We ran LDA on neutral antisite zirconium on the zinc sublattice (Zr_Zn) in Zr5Zn2Sn [Fmmm] (32-atom simulation cell) and found that its DOS near E_F (about ±0.4 eV) is 1.156 states/eV per atom.
When a scandium-for-zinc substitution (Sc_Zn) in Zn2SiO4-II (1/8 substitution) is calculated with r2SCAN+rVV10, the substitutional energy is -2.51 eV.
We ran r2SCAN+rVV10 on Ti6Cu4In5Pb [Amm2] and found that its E_form is -0.18 eV per atom.
We ran HSE06 on a neutral mercury monovacancy (V_Hg) (site 1 of 2) in MgCd2Hg2Te5 [Cm] (30-atom simulation cell) (remark: doubtful: the run may have ended in a false, metastable or unconverged electronic or spin state) and found that its computed largest E_g near the Fermi energy is 1.275 eV and its computed energy separation between the highest filled and lowest empty states is 0.000 eV.
When Li4Al3GaSe8 [I-4m2] is calculated with HSE06, the E_form is -1.17 eV per atom.
We ran AM05 on a 2D sheet of Sn4TeS7 (remark: doubtful) and found that its IP is 6.29 eV.
We ran HSE12s on a lanthanum-for-hafnium substitution (La_Hf) in Hf2Ge [I4/mcm] (1/16 substitution) and found that its DOS near E_F (about ±0.4 eV) is 0.379 states/eV per atom.
When a neutral Ni vacancy in YNi3AlB [P6/mmm] (36-atom cell, from the pure elements) is calculated with PBEsol, the defect formation enthalpy ΔH_f is 2.14 eV.
We ran BLYP on SrMg2Ag4(100) surface [I4/mmm] (10.7 Å slab) (remark: doubtful: it includes the strain energy of another functional's geometry) and found that its surface energy per unit area is 0.56 J m⁻².
We ran HSE06 on CuBS2 [I-42d] and found that its computed largest E_g near the Fermi energy is 2.788 eV and its computed energy separation between the highest filled and lowest empty states is 2.788 eV. In the lab, CuBS2 (I-42d) shows an optical gap of 3.61 eV (at an unstated temperature, by diffuse reflectance, on a powder).
When an aluminum-for-gallium substitution (Al_Ga) (5-fold site) in KGa3 [F222] (1/18 substitution) is calculated with r2SCAN, the unit-cell edge length a is 8.799 Å, the cell parameter along the b axis is 8.851 Å, the c is 14.74 Å, the average distance from the impurity site to the 5 nearest atoms is 2.605 Å and the relative change in volume per atom is 0.340 %.
We ran r2SCAN on a neutral lanthanum monovacancy (V_La) in La2ScRh4P3 [P-4m2] (30-site supercell, all Δμ = 0 relative to the elemental phases) and found that its defect formation enthalpy ΔH_f is 3.78 eV.
We ran HSEsol on BeHg5Te6(010) surface [Cm] (13.5 Å slab) and found that its IP is 5.37 eV.
We ran PBEsol on a tellurium-for-sulfur substitution (Te_S) in monazite-type CaSO4 [P2_1/c] (1/4 substitution) and found that its substitutional energy is 3.92 eV.
When a 2D sheet of InSb3S6 [Cmc2_1] (1L nanosheet) is calculated with rVV10, the computed lowest direct band-gap energy E_dir is 1.428 eV.
When Pb2CdSe2Te(010) surface [Immm] (9.1 Å slab) is calculated with r2SCAN, the electron affinity χ is 3.83 eV.